Crystal & Symmetry & System & Method & Remark & Result & lab value \\
\hline
Ag$_{2}$SiTe$_{4}$Zn & #82 & - & r²SCAN+rVV10 and r²SCAN & - & largest shear thickness coupling k2 1.0 %; largest clamped film e31f 0.16 C/m²; largest harvesting figure 0.3 GPa & - \\
AlInMgTe$_{4}$ & #82 & - & r²SCAN+rVV10 and r²SCAN & - & largest longitudinal e 0.14 C/m²; largest longitudinal d 3.2 pC/N; largest shear d 7.1 pC/N; size of hydrostatic d 0.0 pC/N; largest longitudinal g 37.7 mV m/N; largest thickness coupling k2 0.4 % & - \\
triclinic Na$_{4}$P$_{4}$O$_{12}$·4H$_{2}$O & - & positive charge carriers (holes) & HSE06 + spin-orbit coupling & The holes are so heavy that they may hop rather than move in bands, which the calculation assumes & highest power factor over relaxation time (300 K) 2.3 ×10¹⁰ W/(m K² s); highest power factor over relaxation time (600 K) 2.1 ×10¹⁰ W/(m K² s); highest power factor over relaxation time (900 K) 2.0 ×10¹⁰ W/(m K² s) & - \\
AsSSe & #12 & - & r²SCAN + spin-orbit coupling & The undoped crystal's own electrons and holes change the coefficient by 10 μV/K or more up to 10¹⁹ per cm³ at 600 K and up to 10²⁰ at 900 K, and the second set's often at heavier doping and lower temperature too. Those values, of which some even have their sign reversed, hang on the gap, and on giving electrons and holes the same relaxation time. r2SCAN usually makes a gap too narrow. HSE06 gives these bands a gap of 0.69 eV & undoped Seebeck coefficient (third, 300 K) 554 μV/K; undoped Seebeck coefficient (third, 600 K) 225 μV/K; undoped Seebeck coefficient (third, 900 K) 194 μV/K & - \\
AlCuLa$_{2}$S$_{5}$ & #36 & - & DFT (r2SCAN) & signs depend on the cell's orientation & second-harmonic coefficient (d31) 7.23 pm/V; second-harmonic coefficient (d32) 5.06 pm/V; second-harmonic coefficient (d33) 1.30 pm/V & - \\
paulmooreite (As$_{2}$O$_{5}$Pb$_{2}$) & - & - & DFT (r2SCAN) & - & highest phonon frequency 762 cm-1; highest longitudinal phonon frequency at gamma 762 cm-1; mean phonon frequency 285 cm-1; Debye temperature of the mean phonon frequency 547 K; widest phonon gap 45 cm-1; zero point energy 53.0 meV/atom & - \\
monoclinic LaTaO4 & P21/c & - & DFT (r2SCAN) & - & electronic permittivity 4.73; ionic permittivity 58.5; refractive index 2.17; birefringence 0.051; reflectance below the gap 0.137; electronic polarisability 10.8 Å³ per formula unit & electronic permittivity = 4.63 (monoclinic P21/c, ceramic, 300 K, infrared reflectivity fit) \\
Sr2SnN2 & Cmce & at 600 K & DFT (r2SCAN) & - & median free path (heat carriers) 17 nm; median speed (heat carriers) 2.6 km/s; median lifetime (heat carriers) 6.4 ps & - \\
Hg$_{2}$MgTe$_{3}$ & #36 & - & r²SCAN+rVV10 & - & calculated least direct gap with spin-orbit coupling 0.50 eV & - \\
SrMnIrO6 & P312 & at 300 K & r²SCAN+U & - & lattice thermal conductivity within one 100 nm grain (a) 5.8 W/(m K); lattice thermal conductivity within one 100 nm grain (b) 5.8 W/(m K); lattice thermal conductivity within one 100 nm grain (c) 2.9 W/(m K) & - \\
B$_{2}$BaO$_{7}$Sb$_{2}$ & #155 & positive charge carriers (holes) & HSE06 + spin-orbit coupling & - & highest power factor over relaxation time (300 K) 4.3 ×10¹⁰ W/(m K² s); highest power factor over relaxation time (600 K) 10 ×10¹⁰ W/(m K² s); highest power factor over relaxation time (900 K) 15 ×10¹⁰ W/(m K² s) & - \\
GeNaS$_{7}$Sm$_{3}$ & #173 & calculated at 600 K & DFT (r2SCAN) & - & frequency below which heat is carried in 100 nm grains (50%) 44 cm-1; frequency below which heat is carried in 100 nm grains (90%) 114 cm-1 & - \\